Sc4S2TeSeCl4 (Cm) | PET-OMat-S+D3(BJ) (machine-learned potential) | average volume per atom 24.2 Å3/atom
Pd8Ta (I4/mmm) | AM05 | average volume per atom 14.6 Å3/atom
C2As2F12N2Te4 (P21/c), at 0.5 gigapascals | HSE06+D3 | average volume per atom 18.5 Å3/atom
Ni3S2 (Cmcm) | DFT (PBEsol) | average volume per atom 11.7 Å3/atom [experimental value: Ni3S2 (R32): volume 13.60 Å³/atom (diffraction)]
TaSr2O4 (I4/mmm) | DFT (LDA) | average volume per atom 14.0 Å3/atom
Al3CoW2 (R-3m) | SevenNet-0 (machine-learned potential) | average volume per atom 13.8 Å3/atom
NiNbTiSi3 (Amm2) | BEEF-vdW | average volume per atom 14.2 Å3/atom
Al2Y2Sc3N7 (R3m) | PET-OMAD-S (machine-learned potential) | average volume per atom 11.2 Å3/atom
Kr (Im-3m) | PBEsol+D3(BJ)-ATM | average volume per atom 47.3 Å3/atom
Ni2ZrSb2 (I4/mmm) | DFT (LDA) | average volume per atom 17.2 Å3/atom
NiCo2Fe2 (R3m) | DFT (PBEsol) | average volume per atom 10.7 Å3/atom
Fe3Sn (P63/mmc), +1% biaxial strain in the (10-10) plane | HSEsol (remark: doubtful) | average volume per atom 14.3 Å3/atom [experimental value: unstrained Fe3Sn (P63/mmc): volume 13.98 Å³/atom (diffraction)]
ordered Sr2AsCl0.5Br0.5 (P2/m), P2/m ordering, 46% unlike pairs | DFT (PBEsol) | average volume per atom 31.2 Å3/atom
AlIn2Sb3 (Imm2) | DFT (LDA) | average volume per atom 31.5 Å3/atom
YGaCO (R-3m) | SevenNet-0 (machine-learned potential) | average volume per atom 13.9 Å3/atom
Ti7Te (Fm-3m), at 9 gigapascals | SevenNet-0 (machine-learned potential) | average volume per atom 16.5 Å3/atom
AlIn2P2As (P3m1), -1.6% biaxial strain parallel to (0001) | PET-OMAD-S (machine-learned potential) | average volume per atom 24.0 Å3/atom
Sn2NiP3 (Cm) | DFT (LDA) | average volume per atom 20.9 Å3/atom
HgPb2Te3 (Immm) | MACE-MPA-0 (machine-learned potential) | average volume per atom 33.4 Å3/atom
CoNi (C2/m) | DFT (PBEsol) | average volume per atom 10.4 Å3/atom
MoTa3Si2 (Fmm2) | PET-MAD-S 1.6 (machine-learned potential) | average volume per atom 15.5 Å3/atom
Al3Au2 (P-3m1) | r²SCAN+D3(BJ)+SOC | average volume per atom 17.3 Å3/atom
Al4BP5 (I-4m2) | DFT (r2SCAN) | average volume per atom 18.6 Å3/atom
SrBaGeAs2 (P21), +0.75% biaxial strain parallel to (001) | MACE-MPA-0 (machine-learned potential) | average volume per atom 30.6 Å3/atom